First-principles data

Sr4Mn6MoO16 (I-43m)
functional: r2SCAN meta-GGA
largest spin moment on one atom: 3.670 μB

MnBaSb2 (I4/mmm, tetragonal), +1.5% uniaxial strain parallel to [110]
functional: AM05
largest spin moment on one atom: 4.090 μB
experiment: MnBaSb2 (I4/mmm): ordered moment 3.95 μB (for Mn, at 4 K, by neutron diffraction, on a single crystal)

NiFe3Cs4F12 (Im-3m, cubic)
functional: r2SCAN meta-GGA
largest spin moment on one atom: 3.710 μB

VZrSe4 (Pc, monoclinic), -3.6% equibiaxial strain in (001), other strain components zero
functional: HSE06 hybrid DFT
largest spin moment on one atom: 1.553 μB